Computed values

Ti₆O (titanium oxide) (space group P-31m) (uniaxial strain ε = +2% along [11-20]) was studied in r2SCAN, where its density of states within about 0.2 eV of the Fermi level equals 0.709 states/eV per atom, its energy relative to the unstrained cell equals 3.020 meV/atom and its uniaxial stress, positive in tension equals 3.210 GPa.

YNiHgGe₂ (yttrium nickel mercury germanide) (space group I-4m2) was studied in LDA, where its density of states within about 0.2 eV of the Fermi level equals 0.246 states/eV per atom.

TiRuRh2 (space group P4/mmm) (on the lattice of TiRuNi2) was studied in OFR2, where its density of states within about 0.2 eV of the Fermi level equals 0.976 states/eV per atom and its mean Fermi velocity equals 4.254 10⁵ m/s.

Within HSE06, ScLaPt2Al2 (space group P-3m1) (at 8 GPa) is found to have a density of states within about 0.2 eV of the Fermi level of 0.431 states/eV per atom.

Within WC, MoNi₂Cu intermetallic (space group P4/mmm) is found to have a density of states within about 0.2 eV of the Fermi level of 0.718 states/eV per atom.

Within r2SCAN+D4, BiHgOTe (space group Cmme) (under 1.5 GPa) is found to have a density of states within about 0.2 eV of the Fermi level of 0.609 states/eV per atom.

Within HSE06, boron phosphide (space group P6₃/mmc) is found to have a density of states within about 0.2 eV of the Fermi level of 0.198 states/eV per atom and a mean Fermi velocity of 12.68 10⁵ m/s.

Within r2SCAN+rVV10, MoPt intermetallic (space group P4/mmm) is found to have a density of states within about 0.2 eV of the Fermi level of 0.828 states/eV per atom and a mean Fermi velocity of 4.675 10⁵ m/s.

Within SOGGA, Au8Sn (space group I4/mmm) (on the lattice of Pt8Sn) (remark: doubtful) is found to have a density of states within about 0.2 eV of the Fermi level of 0.268 states/eV per atom.

Within vdW-DF-cx, Sc₄NbTe₄ (scandium niobium telluride) (space group C2/m) (in the Sc₄SbTe₄ lattice) is found to have a density of states within about 0.2 eV of the Fermi level of 0.569 states/eV per atom.

Experiment gives BaMn2Sb2 (I4/mmm) an ordered moment of 3.83 μB (for Mn, at 6 K, by neutron diffraction, on a single crystal). BaMn₂Sb₂ (barium manganese antimonide) (space group I4/mmm) was studied in HSE12s (remark: not the ground state; doubtful: it relaxed to a cell whose proportions differ from the given one's by over 8%), where its density of states within about 0.2 eV of the Fermi level equals 0.085 states/eV per atom, its spin polarisation near the Fermi level equals -22.75 % and its largest spin moment on one atom equals 4.734 μB.

La₃CoSn intermetallic (space group Pm-3m) (+1.6% biaxial strain parallel to (111)) was studied in r2SCAN+rVV10, where its density of states within about 0.2 eV of the Fermi level equals 0.690 states/eV per atom.

Within optPBE-vdW, RuCuBi2O6 (space group R3) (at 2 GPa) (remark: not the ground state) is found to have a density of states within about 0.2 eV of the Fermi level of 0.379 states/eV per atom, a spin polarisation near the Fermi level of 0.98 % and a largest spin moment on one atom of 1.506 μB.

Within r2SCAN+rVV10, HfNbS2Te2 (space group P3m1) is found to have a density of states within about 0.2 eV of the Fermi level of 0.571 states/eV per atom.

BaZn₂Ge₂ (barium zinc germanide) (space group I4/mmm) was studied in r2SCAN, where its density of states within about 0.2 eV of the Fermi level equals 0.177 states/eV per atom, its Drude plasma energy (mean over directions) equals 3.302 eV, its Drude plasma energy (in the basal plane) equals 3.562 eV, its Drude plasma energy (along c) equals 2.708 eV, its resistivity times mean free path, ρλ (mean over directions) equals 37.62 10⁻¹⁶ Ω m² and its resistivity times mean free path, ρλ (in the basal plane) equals 34.03 10⁻¹⁶ Ω m².

Within PBEsol, Sc₂IrCo intermetallic (space group Fm-3m) is found to have a density of states within about 0.2 eV of the Fermi level of 0.348 states/eV per atom, a mean Fermi velocity of 4.606 10⁵ m/s, a spin polarisation near the Fermi level of 33.87 %, a largest spin moment on one atom of 0.389 μB, a Drude plasma energy (mean over directions) of 3.834 eV and a resistivity times mean free path, ρλ (mean over directions) of 19.03 10⁻¹⁶ Ω m².